When Ag$_{4}$WO$_{5}$ (#87) is calculated with HSE06 hybrid DFT, the computed VBM–CBM gap is 0.8 eV.
When ordered In0.2Ga0.2Al0.6P (R3m) (biaxially strained by +2.4% in the (0001) plane) is calculated with SCAN, the directionally averaged hole effective mass (harmonic mean) is 0.336 m₀, the energy relative to the unstrained structure is 14.46 meV/atom and the avg. in-plane stress (+ = tension) is 4.273 GPa.
We ran vdW-DF2 on tetragonal double perovskite Sr$_{2}$FeNbO$_{6}$ (remark: not the ground state; doubtful) and found that its directionally averaged hole effective mass (harmonic mean) is 0.794 m₀.
We ran HSE03 on Ir$_{7}$Sn (#225) and found that its mean atomic volume is 15 Å³/atom.
We ran PET-OMat-S (machine-learned potential) on B19 VPt (#51) and found that its mean atomic volume is 14 Å³/atom. Experimentally, VPt (P4/mmm) has a volume of 14.08 Å³/atom (diffraction).
When InBr (Fm-3m) is calculated with WC, the computed lowest direct band-gap energy E$_{dir}$ is 0.789 eV. As measured, InBr (Cmcm) has a smallest direct gap of 2.33 eV (2 K, polarised reflection).
When CsCuC2 (P4/mmm) (on the lattice of RbCuC2) is calculated with DFT-LDA, the computed VBM–CBM gap is 1.5 eV.
We ran r2SCAN meta-GGA on CaMg$_{2}$Ir (#63) (-1% (001) biaxial strain) and found that its density of electronic states g(E) within roughly 0.2 eV on either side of the Fermi level is 0.385 states/eV per atom, its energy relative to the unstrained structure is 1.380 meV/atom and its avg. in-plane stress (+ = tension) is -0.981 GPa.